MACE-MPA-0 (machine-learned potential) gives orthorhombic Cl₂SSr₂ (No. 72) a formation enthalpy of -2.30 eV/atom. DFT-r2SCAN predicts that monoclinic F₁₂Fe₃K₂Li (No. 12) has a maximum site-projected spin moment of 4.270 μB. DFT-PBEsol predicts that orthorhombic Al₃Cd₅ (No. 38) (-1% (001) biaxial strain) has an a of 5.133 Å, a b of 5.622 Å, a cell length c of 10.98 Å, a calculated density of 6.741 g/cm³, a mean nearest-neighbour distance of 2.785 Å and a minimum distance from Cd to its nearest neighbors of 2.810 Å. PET-OMat-S (machine-learned potential) predicts that monoclinic Co₄Ni₂Ru (No. 8) has a G_VRH of 96.43 GPa, a Young's modulus E in the Hill approximation of 244.9 GPa, a νH of 0.270, a polycrystalline longitudinal elastic wave velocity vl of 5.670 km/s, a polycrystalline shear wave velocity of 3.184 km/s and a Debye temperature from elastic constants of 469.7 K. DFT-PBEsol gives zinc monoxide a C33 of 217.3 GPa, a C44 of 35.25 GPa, a νH of 0.377, a polycrystalline longitudinal elastic wave velocity vl of 5.896 km/s, a polycrystalline shear wave velocity of 2.620 km/s and a Debye temperature from elastic constants of 386.7 K. Measurements on it find a C33 of 210.9 GPa (zincite, single crystal, 298 K), a C44 of 42.47 GPa (single crystal, 300 K), a Poisson's ratio of 0.358 (hexagonal, 293 K, polycrystal average from single-crystal data), a longitudinal speed of sound of 6340 m/s, a transverse speed of sound of 2835 m/s (ceramic, microwave sintered, extrapolated to zero porosity, ultrasonic velocity) and a Debye temperature of 416 K (wurtzite, extrapolated to 0 K). PBE0@PBE predicts that trigonal Cd₂Mg₆S₅Se₃ (No. 156) ((0001) plane strained biaxially by +3%, remaining dimensions unchanged) has a theoretical bandgap energy of 2.93 eV. rev-vdW-DF2 predicts that GaAlAsSb (Pmm2) has a bulk modulus K of 56 GPa. optB88-vdW predicts that trigonal Ge₂S₂SeTe (No. 156) has a volume per atom of 23.7 Å3/atom.